Calculations on MnFe3 (space group P4/mmm) with GGA-PBE yield an electronic density of states near the Fermi level (within about 0.2 eV) of 0.978 states/eV per atom, a Fermi-surface average of vF of 2.520 10⁵ m/s, a degree of spin polarisation around EF of 43.23 % and a maximum site-projected spin moment of 2.394 Bohr magnetons.
Calculations on ilmenite-type ZnGeO3 with r2SCAN meta-GGA yield a V/N of 9.9 Å³/atom.
Calculations on VSSe (space group P-6m2, hexagonal) (ε_biax = -2% in the (0001) plane) with PBE+D3(BJ) yield a V/N of 17.3 Å³/atom.
With PET-OMat-S (machine-learned potential), we obtain for Ni2Co2Si7Ge (space group Fmm2, orthorhombic) a VRH shear modulus G of 45.88 GPa and an isotropic Young's modulus in the Voigt–Reuss–Hill (VRH) scheme of 124.7 GPa.
With PBE+rVV10L, we obtain for Sn2ZrS6 (space group P-3m1, trigonal) (remark: doubtful: it includes the strain energy of another functional's geometry) a heat of formation of -0.86 eV/atom.
With PBE0@PBE, we obtain for Al5GaAs4Sb2 (space group P1) (+1% biaxial strain in the (100) plane) a calculated min. direct gap of 2.124 eV.
Calculations on ordered Mg0.5Zn0.5O (space group P3m1, trigonal) with PET-OMat-S (machine-learned potential) yield a ΔE relative to the Cm configuration of 0.548 meV/atom.
Calculations on HgRh2Ag4Si (space group R3m, rhombohedral) (in the Li4Rh2HgSi lattice) with GGA-PBE yield an electronic density of states near the Fermi level (within about 0.2 eV) of 0.425 states/eV per atom.
With GGA-PBEsol, we obtain for a 2D slab of Ga3Ag3S2Se4 (remark: doubtful) a vacuum work function of 4.53 eV.
With HSE06@PBE, we obtain for Ag2KAsO4 (space group I-42m, tetragonal) (+3% [110] uniaxial strain) a calculated min. direct gap of 2.674 eV.
Calculations on TaSiC2 (space group R3m, rhombohedral) with GGA-PBEsol yield a density of 7.966 g/cm^3, a mean distance to the closest neighbouring atom of 1.955 Å, a length of lattice vector a of 3.188 Å, a lattice constant c of 16.56 Å and a ⟨dNN⟩ (Ta site, 4-fold coordination) of 2.070 Å.
Calculations on TaK2Cl6 (space group Fm-3m, cubic) (+3% [110] uniaxial strain, lateral dimensions fixed) with GGA-PBEsol yield a calculated VBM–CBM gap of 0.00 eV.
With GGA-PBEsol, we obtain for a 2D slab of P a mean in-plane stiffness (2D Young's modulus) of 80.73 N/m.
With AM05, we obtain for TaMo3S6Se2 (space group Imm2) (-1% uniaxial strain along [100]) (remark: doubtful) an electronic density of states near the Fermi level (within about 0.4 eV) of 0.237 states/eV per atom.
With PBE0@PBE, we obtain for ordered SnS1.25Se0.75 (space group Cm, monoclinic) (ε_biax = -1% in the (001) plane) a calculated VBM–CBM gap of 1.88 eV. Measurements on unstrained SnS1.25Se0.75 (alloy, P-3m1) find an optical gap of 1.71 eV (300 K, piezoreflectance).
With GGA-PBEsol, we obtain for Ni3Pt3Fe2 (space group P4mm, tetragonal) (ε_biax = -1% in the (001) plane) a strain along the (001) plane normal of 1.317 %.